First-principles data

Tl2TeI6 (P21/c) by RPBE (remark: it relaxed far from the starting structure) -> calculated electronic band gap 1.90 eV [experiment: optical gap = 1.47 eV (optical)]
α-Bi$_2$O$_2$(SeO$_3$) (Aem2, No. 39) by PBE0 -> calculated electronic band gap 4.93 eV
B2 TiOs by MS2 -> enthalpy of formation -0.73 eV per atom
ilmenite-type NaBiO$_3$ by r²SCAN+rVV10 -> volume 14.1 Å3/atom [experiment: volume = 14.31 Å³/atom (diffraction)]
spinel ZnCo$_2$O$_4$, structure from r2SCAN with a Hubbard U correction by B3LYP -> calculated electronic band gap 4.10 eV [experiment: ZnCo2O4 (Fd-3m): optical gap = 2.26 eV (film, optical transmission)]
Heusler Rh$_2$MnSn by r²SCAN+D4 -> enthalpy of formation -0.61 eV per atom
eulytite (Bi$_4$Si$_3$O$_{12}$) by DFT (r2SCAN) -> static dielectric constant 15.6 [experiment: static permittivity = 13.7 (eulytite, single crystal, 298 K)]
CrOCl (Pmmn, No. 59) by DFT (r2SCAN) -> C33 15.3 GPa, C44 1.1 GPa
CaV2O6 (C2/m) by DFT-PBEsol (remark: of the electrons alone, at long wavelengths) -> refractive index 1.97, birefringence Δn 0.289
ZrSiS (P4/nmm, No. 129) by B3LYP -> enthalpy of formation -1.21 eV per atom
MgCu2-type YFe$_2$ by DFT-PBE -> unit-cell parameter a 7.268 angstrom [experiment: a = 7.355 Å (MgCu2 type)]
B2 ScPd by SCAN -> enthalpy of formation -1.00 eV per atom [experiment: formation enthalpy = -179 kJ/mol]
weissbergite (TlSbS$_2$) (P-1, No. 2) by DFT-PBE -> optical permittivity ε$_{opt}$ 8.84 [experiment: electronic permittivity = 10.732 (300 K, refractive index dispersion)]
Ba$_3$Ta$_2$Se$_9$ (P2$_1$/c, No. 14) by r²SCAN+rVV10 -> unit-cell parameter a 7.366 angstrom, lattice parameter b 12.394 angstrom, c-axis length 17.605 angstrom, lattice parameter β 97.38 deg [experiment: a = 7.358, b = 12.374, c = 17.593 Å (monoclinic Ba3TM2Se9 type, 273 K, single-crystal XRD, on the paper's own axes)]
D019 Mg$_{0.75}$Cd$_{0.25}$ by optB86b-vdW -> longitudinal elastic wave velocity 4.40 km s⁻¹, shear-wave speed 2.40 km s⁻¹, Debye temperature θ$_D$ 287 K [experiment: Debye temperature = 290 K (calorimetric, low-temperature limit)]
half-Heusler HfCoSb (F-43m, No. 216) by MS2 -> calculated min. direct gap 1.95 eV
rock salt SrO (Fm-3m, No. 225) by r²SCAN+rVV10 -> highest Γ-point phonon frequency including LO-TO splitting 477 cm^-1, long-wavelength LO phonon frequency ω$_{LO}$ 477 cm^-1 [experiment: zone-centre LO phonon = 487 cm⁻¹ (approximate, from high-frequency cut-off, second-order Raman)]
ZnWO$_4$ (P2/c, No. 13) by DFT-PBE -> highest Γ-point phonon frequency including LO-TO splitting 861 cm^-1
schreibersite (Fe$_3$P) by AM05 -> Fe spin magnetic moment m$_s$ 2.04 μB [experiment: ordered moment = 1.83 μB (for Fe, neutron diffraction)]
Cs$_2$AgBiCl$_6$ double perovskite (Fm-3m, No. 225) by DFT (r2SCAN) -> bulk elastic modulus 28 GPa
CeMoO$_4$Cl (Pc, No. 7) by DFT-PBEsol -> volume 15.0 Å3/atom [experiment: volume = 15.71 Å³/atom (297 K, diffraction)]
alpha-MnS (Fm-3m) by vdW-DF2 -> calculated electronic band gap 0.92 eV
cubic TlMnCl$_3$ by DFT-PBE (remark: in its own antiferromagnetic order) -> net spin moment 0.00 Bohr magnetons per atom
Cs$_2$Cd$_3$Te$_4$ (Ibam, No. 72) by DFT-PBEsol -> enthalpy of formation -0.69 eV per atom